{"compound": "intermetallic Zr5Ti4Ir4", "space_group": "I4/m", "system": "(101) surface plane, thickness t = 4.0 Å", "method": "PET-OMat-S (machine-learned potential)", "surface formation energy [J m-2]": 1.7}
{"compound": "intermetallic Ag5Al3", "space_group": "I4mm", "system": "substitutional lithium impurity at the silver site (site 2 of 4), x_Li = 10%", "method": "HISS", "average DOS within approximately ±0.4 eV of the Fermi level [states/eV per atom]": 0.187}
{"compound": "zirconium titanium nitride ZrTi2N3", "space_group": "P-62c", "method": "MACE-MPA-0 (machine-learned potential)", "volume per atom [Å^3/atom]": 12}
{"compound": "Cd4ZrSc3Bi4", "space_group": "I-42m", "method": "r²SCAN", "formation energy [eV/atom]": -0.4}
{"compound": "WNi7", "space_group": "P-6m2", "system": "Mn substituting for Ni (site 3 of 3), 1 in 21", "method": "r2SCAN+rVV10", "electron spin polarization in an energy window around E_F [%]": -24.08, "largest atomic spin magnetic moment [μB]": 3.363}
{"compound": "intermetallic Pt2Cu2Al", "space_group": "R-3m", "system": "neutral vacant copper site, 35-atom supercell, elemental reference states", "method": "r2SCAN+rVV10+SOC", "remark": "doubtful: it includes the strain energy of another functional's geometry", "defect formation energy [eV]": 1.3}
{"compound": "scandium nickel silicide Sc2Ni2Si", "space_group": "Immm", "system": "(100) surface plane, thickness t = 3.9 Å", "method": "r²SCAN", "average nearest-neighbor distance ⟨d_NN⟩ [Å]": 2.406, "film thickness t from the outermost nuclear positions [Å]": 2.209, "minimum atomic pair distance r_min [Å]": 2.256}
{"compound": "diamond cubic elemental tin", "system": "sodium on a lattice site, 1-in-32 replacement", "method": "AM05", "average DOS within approximately ±0.4 eV of the Fermi level [states/eV per atom]": 0.241}
{"compound": "intermetallic Ti4MnFe2Pd", "space_group": "P4/mmm", "method": "SevenNet-0 (machine-learned potential)", "volume per atom [Å^3/atom]": 14}
{"compound": "intermetallic BaCaMg", "space_group": "I4mm", "system": "neutral vacant barium site, 27-atom simulation cell", "method": "GGA-PBEsol", "average DOS within approximately ±0.4 eV of the Fermi level [states/eV per atom]": 1.109}
{"compound": "CdGeTeO6", "space_group": "P312", "system": "neutral O vacancy, 27-atom cell, from the pure elements", "method": "GGA-PBEsol", "defect formation energy [eV]": 2.6}
{"compound": "sodium cadmium arsenide NaCdAs", "space_group": "Pnma", "system": "substitutional tin impurity at the arsenic site, x_Sn = 6.25%", "method": "GGA-PBEsol", "calculated E_gap (HOMO-LUMO) [eV]": 0.000}
{"compound": "Cu2HgSnS2Se2", "space_group": "Fmm2", "system": "substitutional chlorine impurity at the selenium site, x_Cl = 12.5%", "method": "PBEsol+D3(BJ)", "remark": "doubtful: the moment doesn't fit the electron count, so bands are partly filled on this k-mesh", "calculated E_gap (HOMO-LUMO) [eV]": 0.000}
{"compound": "Fe2Co", "space_group": "I4/mmm", "method": "r2SCAN+rVV10", "average DOS within approximately ±0.4 eV of the Fermi level [states/eV per atom]": 0.373, "electron spin polarization in an energy window around E_F [%]": -30.66, "largest atomic spin magnetic moment [μB]": 2.949}
{"compound": "wurtzite indium monoantimonide", "space_group": "P63mc", "method": "GGA-PBEsol", "single-crystal elastic constant C44 [GPa]": 16.42, "isotropic Poisson ratio (VRH)": 0.298, "longitudinal sound speed in the polycrystalline material [km/s]": 3.501, "S-wave velocity of the polycrystalline material [km/s]": 1.879, "Debye temperature (elastic) [K]": 191.6, "experimental value": "InSb (F-43m): Poisson's ratio 0.298 (isotropic average of measured elastic constants), longitudinal speed of sound 3.66 km/s (298 K), transverse speed of sound 1.91 km/s (293 K), Debye temperature 202 K"}
{"compound": "PbClI", "space_group": "P4/nmm", "method": "DFT-LDA", "remark": "doubtful: it includes the strain energy of another functional's geometry", "formation energy [eV/atom]": -1.3}
{"compound": "NbMo2Se4Te2", "space_group": "Cm", "system": "2D sheet, number of layers: 2", "method": "r2SCAN+D3(BJ)", "cleavage energy E_cl [J m-2]": 0.5}
{"compound": "intermetallic TaPtCuZn", "space_group": "F-43m", "method": "r²SCAN", "a-axis lattice constant [Å]": 6.166, "theoretical density [g/cm3]": 14.31, "average nearest-neighbor distance ⟨d_NN⟩ [Å]": 2.670, "minimum atomic pair distance r_min [Å]": 2.670}
{"compound": "indium chromium cobalt selenide InCr4CoSe8", "space_group": "I-4m2", "system": "substitutional bromine impurity at the selenium site (next to 3 Cr and 1 In), 1-in-16 replacement", "method": "r²SCAN", "average DOS within approximately ±0.4 eV of the Fermi level [states/eV per atom]": 0.286, "electron spin polarization in an energy window around E_F [%]": 86.84, "total spin magnetic moment of the cell [μB]": 20.74, "largest atomic spin magnetic moment [μB]": 3.331}
{"compound": "Sn3PO4F3", "space_group": "P1", "system": "substitutional hydrogen impurity at the oxygen site (1-fold site), 1-in-12 replacement", "method": "r²SCAN", "substitution energy E_sub [eV]": 5.2}
{"compound": "EuCuGa3", "space_group": "I4mm", "system": "(100) surface, 6.3 Å film", "method": "PET-OMat-S (machine-learned potential)", "remark": "not the ground state", "surface formation energy [J m-2]": 0.8}
{"compound": "intermetallic Ag3Cu", "space_group": "R-3m", "method": "r²SCAN", "volume per atom [Å^3/atom]": 16}
{"compound": "epsilon-InSe", "space_group": "P-6m2", "system": "Sr substituting for In (site 2 of 2), 1 in 16", "method": "vdW-DF2", "remark": "doubtful: the moment doesn't fit the electron count, so bands are partly filled on this k-mesh", "total spin magnetic moment of the cell [μB]": 0.804, "largest atomic spin magnetic moment [μB]": 0.116}
{"compound": "intermetallic Pt5Pd2Zn", "space_group": "Pbam", "system": "substitutional manganese impurity at the platinum site (site 3 of 3), x_Mn = 5%", "method": "r²SCAN", "a-axis lattice constant [Å]": 5.518, "b [Å]": 11.05, "length of lattice vector c [Å]": 3.915, "⟨d⟩ from the doped site to its 12 NNs [Å]": 2.756, "ΔV/V (per-atom volumes) [%]": -0.134}